{"formula": "Ti3Nb3Si4", "sg": "Amm2, no. 38", "xc": "GGA-PBEsol", "remark": "without LO-TO splitting", "highest-frequency Γ mode without LO–TO splitting [cm^-1]": 476}
{"formula": "CsRbMg2P2", "sg": "P4mm", "xc": "HSE", "computed minimum vertical band gap [eV]": 2.308}
{"formula": "Hf3ZrTi2Au3Cu3", "sg": "Cmm2", "case": "+2.4% uniaxial strain along [001]", "xc": "MGGAC", "DOS near EF (about ±0.4 eV) [states/eV per atom]": 0.506}
{"formula": "MgAl2Se4", "sg": "P-42m, no. 111", "xc": "GGA-PBEsol", "lowest optical phonon frequency at Γ (imaginary shown as negative) [cm^-1]": 83.28, "average ε∞": 5.710, "average κL at 300 K [W/m·K]": 8.794, "phonon thermal conductivity perpendicular to the c-axis at 300 K [W/m·K]": 10.68, "lattice thermal conductivity κL along c at 300 K [W/m·K]": 5.029, "average κL at 300 K (isotopically pure) [W/m·K]": 9.145}
{"formula": "Ba6Sr2MgCa3", "sg": "Imm2, no. 44", "case": "+0.75% uniaxial deformation along [100]", "xc": "GGA-PBEsol", "computed VBM–CBM gap [eV]": 0.00}
{"formula": "RuIr3", "sg": "I4/mmm", "xc": "r²SCAN", "E_form [eV atom⁻¹]": -0.03}
{"formula": "TiNbWAl", "sg": "P4mm", "case": "at 5 GPa", "xc": "LDA", "volume [Å3/atom]": 15.3}
{"formula": "MgZnGeO4", "sg": "Imma, no. 74", "case": "lattice fixed to that of MgZnSnO4", "xc": "DD-r²SCANH+SOC", "computed VBM–CBM gap [eV]": 4.71}
{"formula": "Tl3TeI", "sg": "C2/m, no. 12", "xc": "PBEsol0", "computed VBM–CBM gap [eV]": 1.30}
{"formula": "CrAu2Pd", "sg": "P4/mmm", "xc": "HSE12", "computed VBM–CBM gap [eV]": 0.00}
{"formula": "Zn3In2O6", "sg": "R3m", "case": "+3% biaxial strain in the (0001) plane", "xc": "GGA-PBEsol", "lowest optical phonon frequency at Γ (imaginary shown as negative) [cm^-1]": 55.01}
{"formula": "Mo2W7", "sg": "P-3m1, no. 164", "xc": "HSE", "remark": "doubtful: it includes the strain energy of another functional's geometry", "E_form [eV atom⁻¹]": 0.00}
{"formula": "Zr3MoPt2", "sg": "P4/mmm", "xc": "r²SCAN", "ρλ figure of merit for c-axis transport [10⁻¹⁶ Ω m²]": 14.84}
{"formula": "Be3ZnTe4", "sg": "P-43m, no. 215", "xc": "r²SCAN", "density [g/cm3]": 5.186, "mean distance to the closest neighbouring atom [angstrom]": 2.488, "cell parameter a [angstrom]": 5.779, "mean Zn–neighbor distance (4 nearest neighbors) [angstrom]": 2.598, "mean Be–neighbor distance (4 nearest neighbors) [angstrom]": 2.472}
{"formula": "Na2CuPS4", "sg": "I-4, no. 82", "case": "lattice fixed to that of Ag2CuPS4", "xc": "r²SCAN", "mean distance to the closest neighbouring atom [angstrom]": 2.208, "average nearest-neighbor distance at the 4-coordinate Na site [angstrom]": 2.616}
{"formula": "MoNi6Zn", "sg": "P4/mmm, no. 123", "xc": "HSE", "lowest optical phonon frequency at Γ (imaginary shown as negative) [cm^-1]": 140.2}
{"formula": "I8BrCl3", "sg": "P1, no. 1", "case": "ε_biax = -0.75% in the (100) plane", "xc": "r²SCAN+D3(BJ)", "volume [Å3/atom]": 40.1}
{"formula": "ZrPdGe2", "sg": "P4/nmm, no. 129", "xc": "SevenNet-l3i5 (machine-learned potential)", "C44 [GPa]": 38.96, "νH": 0.367, "isotropic aggregate VP [km s⁻¹]": 4.651, "S-wave velocity of the polycrystalline material [km s⁻¹]": 2.132, "elastic-constant Debye temperature TD [K]": 275.3}
{"formula": "MgPb2S3", "sg": "P3m1, no. 156", "xc": "PET-OMAD-S (machine-learned potential)", "E_form [eV atom⁻¹]": -0.68}
{"formula": "ordered GaAs0.25P0.25Sb0.5", "sg": "I-4, no. 82", "case": "+1% uniaxial deformation along [100]", "xc": "r²SCAN", "computed minimum vertical band gap [eV]": 0.856}
{"formula": "ordered WNbGe1.5Si2.5", "sg": "P4mm, no. 99", "xc": "SevenNet-l3i5 (machine-learned potential)", "C44 [GPa]": 96.23, "νH": 0.307, "isotropic aggregate VP [km s⁻¹]": 6.082, "S-wave velocity of the polycrystalline material [km s⁻¹]": 3.211, "elastic-constant Debye temperature TD [K]": 436.1}
{"formula": "silver antimonate (AgSbO3)", "sg": "C2/m, no. 12", "xc": "SevenNet-0 (machine-learned potential)", "volume [Å3/atom]": 15.0, "measured": "AgSbO3 (Fd-3m): volume 13.44 Å³/atom (298 K, diffraction)"}
{"formula": "Y2CuAu", "sg": "Fm-3m", "case": "on the lattice of Y2CuGa", "xc": "GGA-PBEsol", "bulk resistivity at room temperature [μΩ·cm]": 28.3}
{"formula": "zinc-blende ZnSe", "sg": "F-43m", "case": "-1% biaxial strain in the (110) plane", "xc": "revPBE0", "computed minimum vertical band gap [eV]": 3.187, "measured": "unstrained ZnSe (F-43m): band gap 2.6 eV (300 K)"}
{"formula": "NaAgPbSnCl6", "sg": "R3, no. 146", "xc": "r²SCAN+SOC", "harmonic mean of the directional hole effective masses [m_0]": 3.452, "enthalpy of mixing ΔH_mix from the R3 end members Na2PbSnCl6 and Ag2PbSnCl6 [meV per atom]": 3.479}
{"formula": "LiAgO", "sg": "F-43m, no. 216", "xc": "r²SCAN", "density [g/cm3]": 5.696, "mean distance to the closest neighbouring atom [angstrom]": 2.314, "mean Li–neighbor distance (4 nearest neighbors) [angstrom]": 2.314, "mean Ag–neighbor distance (4 nearest neighbors) [angstrom]": 2.314}
{"formula": "Ba2Sc2O5", "sg": "P4/mmm, no. 123", "xc": "MACE-MPA-0+D3(BJ) (machine-learned potential)", "volume [Å3/atom]": 15.9}
{"formula": "HfTiZrNi4Sb4", "sg": "I-4, no. 82", "xc": "N12", "conduction-band effective mass [m_0]": 0.83}
{"formula": "La3AsPSe", "sg": "C2/c, no. 15", "xc": "SevenNet-0 (machine-learned potential)", "E_form [eV atom⁻¹]": -1.78}
{"formula": "PdAgZn", "sg": "I4mm, no. 107", "xc": "HSE12s", "remark": "doubtful: it relaxed to a cell whose proportions differ from the given one's by over 8%", "volume [Å3/atom]": 15.6}
{"formula": "ordered In0.25Al0.75P0.75As0.25", "sg": "Pm, no. 6", "case": "lattice fixed to that of GaAl3P3As", "xc": "MACE-MPA-0 (machine-learned potential)", "lowest optical phonon frequency at Γ (imaginary shown as negative) [cm^-1]": 65.34}
{"formula": "Li2CdI4", "sg": "P-42m, no. 111", "xc": "PET-OMat-S (machine-learned potential)", "incompressibility [GPa]": 10}